Compound, Symmetry, System, observed, Functional, Remark, E_vac − E_CBM [eV]
germanium telluride, -, "neutral point defect Te_Ge in a sheet, supercell of 36 atoms", -, GGA-PBEsol, -, 3.89
gamma-InSe, R3m, "sheet, 2 layers", "InSe (layered, R3m): electron affinity 4.45 eV (few layers)", HSE06@PBE, -, 4.32
ScGaO3, C2/m, "(001) surface, 17.6 Å film", -, GGA-PBE, -, 4.04
ZrSiO4, I41/amd, "(110) surface, 9.4 Å film", -, PBE0@PBE, -, 2.44
SnGeSe2, P21/m, "sheet, 1 layer", -, rev-vdW-DF2, -, 4.12
gamma-indium sulfide, -, "2D slab, layer number N = 1", -, HSE06@PBE, -, 5.63
WTe2, -, sheet, -, DFT-LDA, -, 3.92
ordered In0.5Al0.5Se, -, 2D slab, -, revTPSS, doubtful, 3.96
alpha-tin monoxide, -, "2D slab, 4 ML", "SnO (P4/nmm): electron affinity 3.8 eV (printed film about 4 nm thick, UPS)", optB88-vdW, -, 3.86
BiSbSe2Te, P2/m, "sheet, 2 layers", -, PBEsol+D3(BJ), -, 4.79
baddeleyite-type hafnium oxide, -, "(010) slab, d_slab = 10.3 Å", HfO2 (phase not stated): electron affinity 2.5 eV, HSE06@PBE, -, 1.54
tetragonal LiO4I, "I4_1/a, no. 88", "2D slab, 3 ML", -, PBE+D3(BJ), -, 6.70
trigonal Sn3SeTe2, "P-3m1, no. 164", "(11-20) slab, d_slab = 4.5 Å", -, r²SCAN, -, 3.70
Sr2AgAuBi2, P-6m2, "(11-20) surface, 4.9 Å film", -, PBE+D4, -, 3.24
tetragonal GaNaTe2, "I4/mcm, no. 140", "(101) slab, d_slab = 7.8 Å", -, HSE06@PBE, -, 3.63
monoclinic ordered WS1.5Se0.5, "P2_1/m, no. 11", "2D slab, layer number N = 1", -, PBE+D3(BJ), doubtful, 3.48
hexagonal titanium dioxide, "P6_222, no. 180", "(10-11) slab, d_slab = 3.9 Å", "TiO2 (rutile, P42/mnm): electron affinity 4 eV (single crystal, vacuum-reduced n-type, derived using Au work function 4.9 eV, Au Schottky barrier height)", GGA-PBEsol, -, 4.75
orthorhombic silver thiophosphate, "Pmn2_1, no. 31", "(100) slab, d_slab = 11.3 Å", -, PBE+D3(BJ), -, 3.85
orthorhombic ordered Ga0.4Al0.6P0.6As0.4, "Imm2, no. 44", "(100) slab, d_slab = 4.0 Å", -, DFT-LDA, -, 3.83
trigonal ordered HgS0.5Se0.5, "P3m1, no. 156", "(11-20) slab, d_slab = 6.4 Å", -, GGA-PBEsol, -, 4.45
beta-tin nitride, "P6_3/m, no. 176", "(0001) slab, d_slab = 8.6 Å", -, r²SCAN, -, 5.63
beta-silicon nitride, "P6_3/m, no. 176", "(0001) slab, d_slab = 5.8 Å", Si3N4 (amorphous): electron affinity 2 eV, revPBE+D3(BJ), -, 3.67
monoclinic AlB3N2P2, "Cm, no. 8", "2D slab, 2 ML", -, r2SCAN+D3(BJ), doubtful, 3.63
In2CS, R3m, "(11-20) surface, 3.8 Å film", -, GGA-PBE, -, 4.17